DFT results

Within SevenNet-0 (machine-learned potential), TiTaMo4 [F-43m] is found to have a softest optical mode frequency at q = 0 (negative if unstable) of 48.43 1/cm.
rhombohedral Be<sub>2</sub>HgZn<sub>2</sub>Se<sub>5</sub> [No. 160] (uniaxial strain ε = +0.75% along [11-20]) was studied in r²SCAN, where its electron band mass equals 0.15 m_e.
MoAlGe [I4mm] was studied in SCAN, where its N(E) within ~0.2 eV of E<sub>F</sub> equals 0.633 states/eV per atom and its Fermi velocity averaged over the Fermi surface equals 3.094 10⁵ m/s.
Within HSE06, Fe<sub>7</sub>Mo<sub>6</sub> mu phase is found to have a calculated band gap of 0.00 eV.
monoclinic Ge<sub>6</sub>S<sub>3</sub>Se<sub>2</sub>Te [No. 8] (+2.4% equibiaxial strain in (001)) was studied in GGA-PBEsol, where its length of lattice vector a equals 13.13 angstrom, its length of lattice vector b equals 3.983 angstrom, its unit cell dimension c equals 11.19 angstrom, its density ρ equals 5.103 g/cc, its average nearest-neighbor distance ⟨d<sub>NN</sub>⟩ equals 2.586 angstrom and its smallest first-neighbour distance of sulfur equals 2.481 angstrom.
Within SCAN, monoclinic Ba<sub>2</sub>Bi<sub>2</sub>O<sub>5</sub> [No. 14] is found to have a volume of 18.7 Å³ per atom.
InAl2Ga2Sb5 [Cc] was studied in r²SCAN, where its orientationally averaged effective hole mass (harmonic average) equals 0.127 m_e and its energy per atom referenced to the Imm2 atomic arrangement equals -0.856 meV/atom.
Within r²SCAN, cubic ordered CuI<sub>0.75</sub>Cl<sub>0.25</sub> [No. 215] (-1.5% equibiaxial strain in (001)) is found to have an orientationally averaged effective hole mass (harmonic average) of 0.576 m_e, a strain energy E<sub>s</sub> of 1.953 meV/atom and a mean in-plane stress σ<sub>∥</sub> (positive = tensile) of -0.623 GPa.
In2Te [Fmm2] was studied in LDA, where its volume equals 29.6 Å³ per atom.
Within r²SCAN, orthorhombic Lu<sub>5</sub>TiZn<sub>6</sub> [No. 71] (at the lattice parameters of Y<sub>5</sub>TiZn<sub>6</sub>) is found to have a bulk modulus B<sub>0</sub> of 57 GPa.
Within HSE06+D3, monoclinic C<sub>7</sub>H<sub>7</sub>NO<sub>2</sub>S<sub>4</sub> [No. 14] (pressurized to 2 GPa) is found to have a calculated minimum direct band gap of 2.141 eV.
GdPdSn [P-62m] was studied in LDA+U, where its magnetization M equals 2.38 Bohr magnetons per atom.
trigonal Y<sub>3</sub>As<sub>2</sub>Bi [No. 164] (P-3m1 chemical order, 17% hetero-pairs) was studied in LDA (remark: doubtful: it includes the strain energy of another functional's geometry), where its energy relative to the P-3m1 ordering with 33% unlike pairs equals -0.925 meV/atom.
Within GLLB-SC, orthorhombic MgHgZnS<sub>3</sub> [No. 44] is found to have an electron band mass of 0.20 m_e.
Within LDA, rhombohedral Hf<sub>3</sub>ZrCN<sub>2</sub> [No. 160] (uniaxial strain ε = +1.5% along [11-20]) is found to have a calculated band gap of 0.00 eV.
rhombohedral TiNi<sub>2</sub>Si<sub>3</sub> [No. 160] was studied in GGA-PBEsol, where its volume equals 13.6 Å³ per atom.
cubic NbMo<sub>4</sub>Co [No. 216] was studied in rev-vdW-DF2 (remark: not the ground state), where its magnetization M equals 0.30 Bohr magnetons per atom.
orthorhombic Y<sub>4</sub>PtGa<sub>3</sub> [No. 44] was studied in HISS, where its calculated band gap equals 0.00 eV.
monoclinic LaInTeSe [No. 6] (at the lattice parameters of LaAlTeSe) was studied in r²SCAN (remark: doubtful: a control may not isolate what it is meant to, or may not be quite as described), where its calculated minimum direct band gap equals 0.733 eV.
Within r²SCAN, orthorhombic BaPbSnO<sub>4</sub> [No. 36] is found to have an E<sub>form</sub> of -2.06 eV/atom.
Within SCAN, CrPt [P4/mmm] is found to have a magnetization M of 0.00 Bohr magnetons per atom.
trigonal ordered Mg<sub>0.25</sub>Zn<sub>0.75</sub>Te [No. 156] was studied in PET-OMat-S (machine-learned potential), where its volume equals 30.8 Å³ per atom.
orthorhombic PbH<sub>3</sub>Br [No. 36] was studied in r2SCAN+D3(BJ), where its volume equals 19.3 Å³ per atom.
tetragonal Pt<sub>5</sub>Ni [No. 123] ((001)-layered antiferromagnetic order) was studied in LDA, where its calculated band gap equals 0.00 eV.
monoclinic Y<sub>2</sub>Co<sub>2</sub>CIn<sub>2</sub> [No. 12] (pressurized to 2.5 GPa) was studied in MGGAC, where its N(E) within ~0.2 eV of E<sub>F</sub> equals 0.563 states/eV per atom.
Within BEEF-vdW, VO<sub>2</sub>(R) (parallel (FM) spin order) is found to have a volume of 10.1 Å³ per atom. In experiments on VO2 (P42/mnm), the volume is 9.77 Å³/atom (diffraction).
tetragonal CaTa<sub>7</sub>O<sub>9</sub> [No. 123] was studied in MACE-MPA-0 (machine-learned potential) (remark: without LO-TO splitting), where its maximum zone-center phonon frequency (no LO-TO splitting) equals 591 1/cm.
Within MACE-MPA-0 (machine-learned potential), B1 HfN (uniaxial strain ε = -1.2% along [111]) is found to have a volume of 11.6 Å³ per atom. Experimentally, unstrained HfN (Fm-3m) has a volume of 11.53 Å³/atom (diffraction).
trigonal WMo<sub>3</sub>Se<sub>3</sub>Te<sub>5</sub> [No. 156] was studied in LDA+SOC, where its calculated minimum direct band gap equals 0.673 eV.
Within LDA, monoclinic TaV<sub>2</sub>Rh<sub>3</sub>Ni<sub>6</sub> [No. 12] is found to have a N(E) within ~0.4 eV of E<sub>F</sub> of 0.911 states/eV per atom.
tetragonal KScRu<sub>2</sub>O<sub>6</sub> [No. 123] (pressurized to 12 GPa) was studied in r²SCAN, where its volume equals 10.9 Å³ per atom.
Within r2SCAN+rVV10, monoclinic Hf<sub>2</sub>CrSi<sub>2</sub> [No. 12] (FM ordering) is found to have a N(E) within ~0.4 eV of E<sub>F</sub> of 0.521 states/eV per atom, a spin polarisation in the vicinity of the Fermi level of -1.49 % and a highest spin magnetic moment among all atomic sites of 1.973 Bohr magnetons.